## Ag2KCs3Sb2 (No. 6), ε_biax = +1.5% in the (001) plane
HSE06@PBE results
calculated Eg^dir: 1.610 eV

## InAlGa2O6 (No. 146), (0001) plane strained biaxially by -3%, remaining dimensions unchanged
GLLB-SC results
calculated Eg^dir: 5.231 eV

## ordered Sc0.75Al0.25N (No. 65), ε_biax = +0.8% in the (001) plane
DFT-PBE results
calculated Eg^dir: 0.302 eV

## ordered Ge1.5Si1.5N4 (No. 44)
HSE06@PBE results
calculated Eg^dir: 3.264 eV

## ZrSi5N8 (No. 6), ε_biax = -2.4% in the (100) plane
HSE06@PBE results
calculated Eg^dir: 3.913 eV

## PtMgSr3O6 (No. 167), [1-100] axis strained uniaxially by -0.8%
HSE06@PBE results
calculated Eg^dir: 4.604 eV

## Al2Ga3InN6 (No. 156), ε_biax = -2.4% in the (0001) plane
HSE06@PBE results
calculated Eg^dir: 1.852 eV

## cubic ZrO2 (No. 225)
GW (G0W0 from PBE) results
calculated Eg^dir: 5.049 eV
measured: ZrO2 (monoclinic, P21/c): smallest direct gap = 5.3 eV (electron energy loss spectroscopy)

## YAlO3 (No. 156), (0001) plane strained biaxially by +2%, remaining dimensions unchanged
TPSS results
calculated Eg^dir: 3.016 eV

## Sb2Se2Te (No. 166), [1-100] axis strained uniaxially by -0.5%
r2SCAN+D3(BJ) results
calculated Eg^dir: 0.314 eV

## ordered In0.75Ga0.25S (No. 97), under 0.5 GPa pressure
HSE06@PBE results
calculated Eg^dir: 0.677 eV

## ordered Sc0.8In0.2N (No. 71)
DFT (r2SCAN) results
calculated Eg^dir: 1.217 eV

## LiAuF6 (R-3), -1.6% biaxial strain in the (0001) plane
HSE06@PBE results
calculated Eg^dir: 4.409 eV

## BiSbSe3, 2D form
DFT-PBEsol results
calculated Eg^dir: 0.850 eV

## AlGaBP3 (No. 20), keeping the GaAlBAs3 lattice
HSE06@PBE results
calculated Eg^dir: 2.054 eV

## YIn2ScN4 (No. 156)
GW (G0W0 from PBEsol) results
calculated Eg^dir: 1.320 eV